First-principles data

1. GeP2Zn (P-4m2), +3% biaxial strain in the (001) plane: PBEsol volume 20.2 Å³/atom; vs experiment: unstrained GeP2Zn (I-42d): volume 20.05 Å³/atom (diffraction)
2. TaTi2 (Cmcm): OFR2 volume 17.3 Å³/atom
3. Cd5S2Te3 (Imm2): N12 volume 30.3 Å³/atom
4. Al2As3In2P (P3m1): PBEsol volume 24.7 Å³/atom
5. AuFRb2 (R-3m): HSE06 volume 31.9 Å³/atom
6. NNiSY (R-3m): r2SCAN+D3(BJ) volume 16.4 Å³/atom
7. Al2NP (P3m1), +1.6% biaxial strain in the (11-20) plane: PET-OMat-S (machine-learned potential) volume 15.6 Å³/atom
8. Br4In2NaRb (P2/m): MACE-MPA-0 (machine-learned potential) volume 37.4 Å³/atom
9. BaAu2Ge2 (I4/mmm): PET-OMat-S (machine-learned potential) volume 23.7 Å³/atom
10. TiGeO4 (Cmmm), at 10 GPa: rigid-ion Morse (force field) volume 9.6 Å³/atom
11. TaNb2Cr2Mo (Cmmm), -2.4% biaxial strain in the (010) plane: CHGNet 0.3.0 (machine-learned potential) volume 15.5 Å³/atom
12. CdSSeZn (P3m1), -0.8% biaxial strain in the (0001) plane: Stillinger-Weber (force field) volume 23.5 Å³/atom
13. CuRh (Amm2): optB86b-vdW volume 12.9 Å³/atom
14. Ga2HfZn (C2/m): PET-OMat-S (machine-learned potential) volume 16.7 Å³/atom
15. NaInS2 (P-3m1): PET-OMAD-S (machine-learned potential) volume 21.0 Å³/atom; vs experiment: NaInS2 (R-3m): volume 20.76 Å³/atom (diffraction)
16. Sc4P3Se (I4/mmm): GAM volume 19.1 Å³/atom
17. TaMo4W (Amm2): HSE06 volume 15.8 Å³/atom
18. VCr (Pm-3m): PBEsol volume 11.9 Å³/atom
19. CaCu2In (P4/mmm): r2SCAN volume 19.0 Å³/atom
20. Ti3MgC (Pm-3m): PET-OMAD-S (machine-learned potential) volume 14.9 Å³/atom
21. HgMgTe2 (C2/m): r2SCAN volume 31.7 Å³/atom
22. Pb3MgSnS5 (R3m): LDA volume 22.8 Å³/atom
23. Co2Fe3 (C2/m), -1.2% biaxial strain in the (001) plane: r2SCAN volume 11.2 Å³/atom
24. Ba2Sr4Se3Te3 (C2/m): r2SCAN+rVV10 volume 35.6 Å³/atom